First-principles data

When unstrained SiO2 (P42/mnm) is measured, the optical gap is 8.75 eV (single crystal, 290 K, optical absorption threshold). PBE0@PBE gives low cristobalite (SiO2) (uniaxially strained by -1% along [110]) a computed smallest direct gap of 8.048 eV. HSE06@PBE predicts that H1 Li1 in Fm-3m, no. 225 ([110]–[001] shear strain: +1.8%) has a computed smallest direct gap of 3.970 eV.